First-principles data

## IrPb [Cmcm]
HSE06 results
V/N: 21 Å³/atom
lab value: IrPb (P63/mmc): volume = 19.21 Å³/atom (diffraction)

## In4CuO7 [C2/m], at 16 GPa
PET-OMat-S (machine-learned potential) results
V/N: 11 Å³/atom

## Pt16BiSb [C2/m]
r2SCAN results
V/N: 16 Å³/atom

## CoPt2Cu3 [Pmmm], +0.5% biaxial strain in the (001) plane
PET-OMat-S (machine-learned potential) results
V/N: 13 Å³/atom

## SnF4 (tin(IV) fluoride) [I-43m]
HSE06+D3 results
remark: doubtful: two programs disagree under rev-vdW-DF2
V/N: 14 Å³/atom
lab value: SnF4 (I4/mmm): volume = 13.01 Å³/atom (diffraction)

## LaPtIn4Ga2 [P4/mmm], -1.5% biaxial strain parallel to (001)
PET-OMat-S (machine-learned potential) results
V/N: 23 Å³/atom

## Pd5PbAs [P4/mmm], -2.4% biaxial strain parallel to (001)
r2SCAN results
V/N: 17 Å³/atom

## C6H14N8NiO2 [P2_1/c], at p = 2 GPa
r2SCAN+rVV10 results
V/N: 8 Å³/atom
lab value: C6H14N8NiO2 (P21/c) at ambient pressure: volume = 8.97 Å³/atom (100 K, diffraction)

## MgCu2In2S5 [P1]
PBEsol results
V/N: 21 Å³/atom

## Hf2NbGa [Cmcm]
HISS results
V/N: 19 Å³/atom

## WSiC2 [R3m], uniaxial strain ε = +1.6% along [1-100]
PET-MAD-S 1.6 (machine-learned potential) results
V/N: 11 Å³/atom

## Nb6NiPt [Pm-3]
SG4 results
V/N: 16 Å³/atom

## octafluoronaphthalene (C10F8)
rVV10 results
V/N: 12 Å³/atom
lab value: volume = 11.76 Å³/atom (100 K, diffraction)

## CrMo4Ni [P3m1]
SevenNet-0 (machine-learned potential) results
V/N: 14 Å³/atom

## Zr2Cu2GeSiSb2 [P-4m2]
HSE06 results
V/N: 18 Å³/atom

## CoAgCu6 [Pmm2]
EAM (force field) results
V/N: 13 Å³/atom